- HgZnSe2 [P3m1]: GGA-PBE (remark: without LO-TO splitting) top optical phonon 196 cm⁻¹
- Cd2HgZn3S6 [No. 156]: MACE-MPA-0+D3(BJ) (machine-learned potential) (remark: without LO-TO splitting) top optical phonon 320 cm⁻¹
- rhombohedral KNbO3, pressurized to 4 GPa: GGA-PBEsol (remark: without LO-TO splitting) top optical phonon 567 cm⁻¹ [lab value: KNbO3 (R3m) at ambient pressure: highest zone-centre phonon 600 cm⁻¹ (A1(TO) frequency)]
- L12 VPd3: MACE-MPA-0 (machine-learned potential) (remark: without LO-TO splitting) top optical phonon 213 cm⁻¹
- Hf3TiC4 [Pmmm]: PET-OMAD-S (machine-learned potential) (remark: without LO-TO splitting) top optical phonon 696 cm⁻¹
- Ta2O5 [No. 65]: GGA-PBEsol (remark: without LO-TO splitting) top optical phonon 845 cm⁻¹
- 2H-WSe2 [No. 194]: PET-OMAD-S+D3(BJ) (machine-learned potential) (remark: without LO-TO splitting) top optical phonon 313 cm⁻¹ [lab value: highest zone-centre phonon 310 cm⁻¹ (resonant Raman scattering)]
- rhombohedral LiNbO3 [No. 161]: GGA-PBEsol (remark: without LO-TO splitting) top optical phonon 877 cm⁻¹ [lab value: LiNbO3 (R-3): highest zone-centre phonon 738 cm⁻¹ (powder, Raman scattering)]
- HfZr [No. 187], ε_biax = +2% in the (0001) plane: GGA-PBEsol (remark: without LO-TO splitting) top optical phonon 140 cm⁻¹
- zinc-blende GaSb, ε_biax = +3% in the (001) plane: PW91 (remark: without LO-TO splitting) top optical phonon 204 cm⁻¹ [lab value: unstrained GaSb (zinc blende, F-43m): highest zone-centre phonon 225.6 cm⁻¹ (Raman scattering)]
- AlPO4 [No. 82], (001) biaxial strain, ε∥ = +2%, ε⊥ = 0: r2SCAN meta-GGA (remark: without LO-TO splitting) top optical phonon 1129 cm⁻¹
- InGaN2 [No. 156]: GGA-PBEsol (remark: without LO-TO splitting) top optical phonon 647 cm⁻¹
- BaSrNBr [No. 160]: GGA-PBE (remark: without LO-TO splitting) top optical phonon 355 cm⁻¹
- L12 LaPd3 [Pm-3m], -3% biaxial strain in the (001) plane: GGA-PBE (remark: without LO-TO splitting) top optical phonon 169 cm⁻¹
- Sc4AlN5 [I4/mmm], at 7.5 GPa: CHGNet 0.3.0 (machine-learned potential) (remark: without LO-TO splitting) top optical phonon 687 cm⁻¹
- Mg2ZnCl6 [No. 12], (100) biaxial strain, ε∥ = +2%, ε⊥ = 0: PBE+D3(BJ) (remark: without LO-TO splitting) top optical phonon 319 cm⁻¹